Simulation summary

At the GFN1-xTB (tight binding) level, Ti2V2AlN3 (space group P63mc) (at 12 GPa) shows a volume of 9 Å^3/atom.
According to DFT (LDA), ordered Ga<sub>0.5</sub>Al<sub>0.5</sub>N (space group P3m1, no. 156) has a volume of 11 Å^3/atom.
In the lab, Y2O3 (Ia-3) at ambient pressure shows a volume of 14.89 Å³/atom (diffraction). At the DFT-PBEsol level, Y2O3 (space group R-3c) (at 2 GPa) shows a volume of 14 Å^3/atom.
According to DFT-PBEsol, HfTa<sub>2</sub>NbO<sub>8</sub> (space group Imm2, no. 44) has a volume of 12 Å^3/atom.
At the DFT-r2SCAN level, Ag<sub>2</sub>CuSn (space group Pmm2, no. 25) (uniaxial [001] strain of +1%) shows a volume of 17 Å^3/atom.
Experimentally, unstrained Mo2CoS4 (C2/m) has a volume of 15.82 Å³/atom (diffraction). According to DFT-PBE, Mo<sub>2</sub>CoS<sub>4</sub> (space group C2/m, no. 12) ((010) plane strained biaxially by -1.5%) has a volume of 15 Å^3/atom.
At the MACE-MPA-0 (machine-learned potential) level, PtPd<sub>2</sub>NiSi<sub>4</sub> (space group Pm, no. 6) shows a volume of 14 Å^3/atom.
At the PBE+D3(BJ) level, Mo<sub>3</sub>WS<sub>6</sub>Se<sub>2</sub> (space group P3m1, no. 156) shows a volume of 18 Å^3/atom.
According to DFT-PBEsol, Nb<sub>2</sub>TiWO<sub>8</sub> (space group Cm, no. 8) (P = 9 GPa) has a volume of 12 Å^3/atom.
As measured, unstrained FeAl (Pm-3m) has a volume of 12.32 Å³/atom (diffraction). At the MACE-MPA-0 (machine-learned potential) level, iron monoaluminide (space group Pm-3m, no. 221) (uniaxial [001] strain of +2%) shows a volume of 12 Å^3/atom.
According to PET-OMat-S (machine-learned potential), MnFe<sub>5</sub> (space group P2/m, no. 10) has a volume of 11 Å^3/atom.
According to optB88-vdW, Na2Pt (space group P63/mmc) has a volume of 21 Å^3/atom.